scandium oxyiodide (ScOI) (space group C2/m) was studied in r2SCAN+D3(BJ), where its volume per atom equals 22 Å³ per atom.
MoSnS₃Te (space group P3m1) was studied in r2SCAN+D3(BJ), where its volume per atom equals 23 Å³ per atom.
Within PBEsol, Al₂B₃N₅ (space group I4̄m2) ((100)-plane biaxial strain: +2%) is found to have a volume per atom of 8 Å³ per atom.
Cd₃HgS₂Se₂ (space group R3m) was studied in PET-MAD-S 1.6 (machine-learned potential), where its volume per atom equals 22 Å³ per atom.
ZrSnNa₂Te₄ (space group P2/m) was studied in OFR2, where its volume per atom equals 30 Å³ per atom.
AgGaP2Se2S4 (space group P1) was studied in PET-OMat-S+D3(BJ) (machine-learned potential), where its volume per atom equals 21 Å³ per atom.
Ta3Ru (space group P4/mmm) was studied in LDA, where its volume per atom equals 16 Å³ per atom.
Within mBEEF, ZrCuSi2 (space group P4/nmm) is found to have a volume per atom of 15 Å³ per atom.
ZrHf₃GeSi (space group C2) was studied in SG4, where its volume per atom equals 19 Å³ per atom.
NbTaMoC₃ (space group P3̄m1) was studied in PET-OMat-S (machine-learned potential), where its volume per atom equals 11 Å³ per atom.
Within PBEsol, Al₂La₆CO (space group Fm3̄m) is found to have a volume per atom of 26 Å³ per atom.
ZrS (space group P4/nmm) was studied in r2SCAN, where its volume per atom equals 18 Å³ per atom. When it is measured, the volume is 19.88 Å³/atom (diffraction).